Calculations on PbICl (P-62m) with r²SCAN+rVV10 (remark: without LO-TO splitting) yield a top zone-centre optical mode of 194 1/cm.
Calculations on α-hafnium nitride bromide with r²SCAN+D4 (remark: without LO-TO splitting) yield a top zone-centre optical mode of 687 1/cm.
Calculations on F4 La1 Tl1 (P4/mmm) with r2SCAN (remark: without LO-TO splitting) yield a top zone-centre optical mode of 370 1/cm.
Calculations on Li4 Na5 S12 Ta3 (I-42m) with r2SCAN (remark: without LO-TO splitting) yield a top zone-centre optical mode of 443 1/cm.
With r²SCAN+rVV10, we obtain for As2 B1 K3 (C2/c) (remark: without LO-TO splitting) a top zone-centre optical mode of 1000 1/cm.
Calculations on tungsten oxytribromide (WOBr3) (C2/m) with r2SCAN (remark: without LO-TO splitting) yield a top zone-centre optical mode of 464 1/cm.
Calculations on Br2 Cl4 Rb2 Zr1 (I4/m) with r²SCAN+rVV10 (remark: without LO-TO splitting) yield a top zone-centre optical mode of 312 1/cm.
Calculations on scandium oxyiodide (ScOI) (P21/c) with r²SCAN+D4 (remark: without LO-TO splitting) yield a top zone-centre optical mode of 558 1/cm.
With r2SCAN, we obtain for RbTaB2O6 (Cm) (remark: without LO-TO splitting) a top zone-centre optical mode of 1379 1/cm.
With r2SCAN, we obtain for Ba2Sr2Ti3GeO12 (R-3m) (remark: without LO-TO splitting) a top zone-centre optical mode of 784 1/cm.
With r2SCAN, we obtain for Ba1 Cu2 O4 (I41/a) (remark: without LO-TO splitting) a top zone-centre optical mode of 675 1/cm.
With r2SCAN, we obtain for Bi2GaReO8 (Amm2) (remark: without LO-TO splitting) a top zone-centre optical mode of 993 1/cm.
With r2SCAN, we obtain for thorutite (thorium titanate) (remark: without LO-TO splitting) a top zone-centre optical mode of 763 1/cm. In experiments on it, the highest zone-centre phonon is 765 cm⁻¹ (brannerite (monoclinic), ceramic, Raman spectroscopy).
Calculations on sodium hexafluorohafnate (Na2HfF6) (P21/c) with r2SCAN (remark: without LO-TO splitting) yield a top zone-centre optical mode of 575 1/cm.
With r2SCAN, we obtain for La2Zr2O7 (Fd-3m) (remark: without LO-TO splitting) a top zone-centre optical mode of 737 1/cm.
With r²SCAN+rVV10, we obtain for Pb5Po3Se2 (R-3m) (remark: without LO-TO splitting) a top zone-centre optical mode of 137 1/cm.
Calculations on Bi1 Cd1 Cl1 Se2 (C2/m) with r²SCAN+rVV10 (remark: without LO-TO splitting) yield a top zone-centre optical mode of 210 1/cm.
Calculations on C2 Li1 N4 Sc1 (C2/m) with HSE06 (remark: without LO-TO splitting) yield a top zone-centre optical mode of 2122 1/cm.
With r²SCAN+D4, we obtain for I2 La2 O4 Si1 (P21/c) (remark: without LO-TO splitting) a top zone-centre optical mode of 1015 1/cm.
With r²SCAN+rVV10, we obtain for Ni1 P4 Si3 (I-42m) (remark: without LO-TO splitting) a top zone-centre optical mode of 510 1/cm.
With r2SCAN, we obtain for ordered Na0.5Li1.5SO4 (P3) (remark: without LO-TO splitting) a top zone-centre optical mode of 1213 1/cm.
With r2SCAN, we obtain for K4 O1 Sb2 Sr2 (I4/mmm) (remark: without LO-TO splitting) a top zone-centre optical mode of 361 1/cm.
With r²SCAN+rVV10, we obtain for I1 In1 Te1 (P21/c) (remark: without LO-TO splitting) a top zone-centre optical mode of 191 1/cm.
Calculations on Li1 S2 Sc1 (R-3m) with r2SCAN (remark: without LO-TO splitting) yield a top zone-centre optical mode of 372 1/cm.